Simulation summary

Within PBEsol, GaAl5N3P3 [Cm, No. 8] ((001) biaxial strain, ε = -1%) is found to have a hole effective mass m_h* harmonically averaged over directions of 0.431 mₑ, a strain energy per atom of 1.546 meV atom⁻¹ and an average in-plane stress (tensile positive) of -1.588 GPa.

Within PBE, Pb2SnTiO6 [Pmm2] (-1.6% biaxial strain in the (001) plane) (remark: doubtful) is found to have a hole effective mass m_h* harmonically averaged over directions of 0.691 mₑ.

Within MACE-MPA-0 (machine-learned potential), Ti5Al2C3 MAX phase ((0001) biaxial strain, ε = -1%) is found to have a strain energy per atom of 3.173 meV atom⁻¹ and an average in-plane stress (tensile positive) of -3.933 GPa.

Sr2FeO3F [P4/nmm] (spins alternating (001) planes) was studied in PBEsol (remark: doubtful), where its near-Fermi-level density of states (DOS, window half-width ≈ 0.4 eV) equals 0.314 states/eV per atom.

LiCuO [I4/mmm, No. 139] (+2.25% shear, axes [110] and [001]) was studied in PBE (remark: doubtful), where its electron effective mass m* equals 0.68 mₑ.

LaAgOS [P3m1, No. 156] was studied in PBEsol (remark: doubtful: the gap is so narrow that the bands may be crossed or inverted), where its calculated E_g equals 0.07 eV.

Mo2GaC MAX phase [P6_3/mmc, No. 194] ((0001) biaxial strain, ε = +1.2%) was studied in r2SCAN, where its mean atomic volume equals 13.4 A^3/atom.

ScAlO3 [R3c] (+1.6% biaxial strain in the (0001) plane) was studied in PBEsol, where its mean atomic volume equals 10.0 A^3/atom. In the lab, unstrained ScAlO3 (Pnma) shows a volume of 9.30 Å³/atom (283 K, diffraction).

Within LAK, Ni2In-type Cu2In is found to have a calculated E_g of 0.00 eV.

RbAg3BrICl2 [P4/mmm, No. 123] was studied in PBEsol, where its G_H equals 9.50 GPa, its aggregate Young's modulus Y (VRH) equals 25.94 GPa, its elastic stiffness coefficient c11 equals 80.06 GPa, its elastic stiffness coefficient c12 equals 32.46 GPa and its elastic stiffness coefficient c13 equals 12.85 GPa.

Within PBEsol, Mn2ZnS3 [Immm, No. 71] (uniaxial strain ε = +4.5% along [001]) (remark: not the ground state) is found to have an a-axis lattice constant of 3.468 angstrom, a lattice parameter b of 4.930 angstrom, a lattice parameter c of 11.15 angstrom, a D_calc of 4.728 g/cm3, a mean nearest-neighbour distance of 2.465 angstrom and a shortest S–neighbor distance in the first coordination shell of 2.465 angstrom.

Within PBEsol, BaCr2Sb2S [P4/mmm, No. 123] is found to have a formation energy per atom of -0.48 eV atom⁻¹.

HfPtS4 [P2/m, No. 10] (uniaxial strain ε = -0.8% along [001]) was studied in LDA, where its hole effective mass m_h* harmonically averaged over directions equals 0.532 mₑ.

LaScGaN3 [I4mm, No. 107] was studied in PBEsol, where its mean atomic volume equals 13.4 A^3/atom.

MnNbSb2 [P-3m1, No. 164] was studied in PET-OMat-S (machine-learned potential), where its lowest optical phonon frequency at Γ (imaginary shown as negative) equals 137.8 cm^-1.

24R-ZnS (uniaxial strain ε = +1% along [0001]) was studied in PBEsol, where its hole effective mass m_h* harmonically averaged over directions equals 0.406 mₑ, its strain energy per atom equals 0.635 meV atom⁻¹ and its σ_uniaxial (tensile > 0) equals 1.211 GPa. As measured, unstrained ZnS (phase not stated) has a hole mass of 0.59 m_e.

MoFe2Al [I4/mmm, No. 139] was studied in SevenNet-l3i5 (machine-learned potential) (remark: doubtful), where its mean atomic volume equals 12.5 A^3/atom.

Within PBE, WC-type TaAs ((0001) biaxial strain, ε = -3%) is found to have an a-axis lattice constant of 3.314 angstrom, a lattice parameter c of 3.574 angstrom, a D_calc of 12.50 g/cm3, a mean nearest-neighbour distance of 2.618 angstrom, a shortest Ta–neighbor distance in the first coordination shell of 2.618 angstrom and a largest Ta–ligand distance in the first coordination shell of 2.618 angstrom.

Within PBE0, Sc4InN5 [R-3m] is found to have a calculated E_g^dir of 3.269 eV.

Within LDA, ordered BiSbS1.5Te1.5 [Cm, No. 8] ((010) biaxial strain, ε = +1%) is found to have an electron effective mass m* of 0.17 mₑ.

omega-phase Ti ((10-10) biaxial strain, ε = +1%) was studied in GFN1-xTB (tight binding), where its lowest optical phonon frequency at Γ (imaginary shown as negative) equals -26.70 cm^-1.

Within PET-MAD-S 1.6 (machine-learned potential), B20 CoSi [P213] (+0.5% biaxial strain in the (111) plane) (remark: without LO-TO splitting) is found to have a highest optical phonon frequency at Γ of 436 cm^-1. In the lab, unstrained CoSi (P213) shows a highest zone-centre phonon of 420 cm⁻¹ (single crystal, infrared reflectivity).

Within PBE, YScInN3 [I4mm] is found to have a mean atomic volume of 13.2 A^3/atom.

Within r2SCAN, CoAg [Pm-3m] (remark: doubtful: it includes the strain energy of another functional's geometry) is found to have a formation energy per atom of 0.59 eV atom⁻¹.